Calculated properties

Q: What does GGA-PBE give for AlBN2 (11-20) (space group P3m1) (thickness t = 5.7 Å)?
A: The calculated band gap is 2.40 eV.

Q: What does GGA-PBEsol give for BaPd2SbBi (0 1 0) (space group Pmm2) (thickness t = 17.1 Å)?
A: The calculated band gap is 0.00 eV.

Q: What does GGA-PBE give for the (100) surface of TiTaCo2Si2 (space group Pmn21) (3.6 Å film)?
A: The calculated band gap is 0.00 eV.

Task: estimate the GGA-PBE result for NbVO4 (1 0 0) (space group Imm2) (thickness t = 8.0 Å).
Answer: calculated band gap 0.00 eV

Task: estimate the HSE06 hybrid DFT result for SnPb2SeTe2 (1 0 0) (space group Imm2) (thickness t = 8.9 Å).
Answer: calculated band gap 1.03 eV

Q: What does GGA-PBEsol give for a freestanding sheet of TiNiCl6 (space group R3) (layer count 2)?
A: The calculated band gap is 1.23 eV.

Task: estimate the HSE06@PBE result for the (100) surface of Zr2O2STe (space group P21) (5.8 Å film).
Answer: calculated band gap 2.03 eV

Q: What does HSE06@PBE give for ordered In0.5Ga0.5N (space group Cm)?
A: The calculated band gap is 1.30 eV.
Measurements on In0.5Ga0.5N (alloy, wurtzite, P63mc) find a band gap of 1.75 eV (film, 295 K, optical absorption).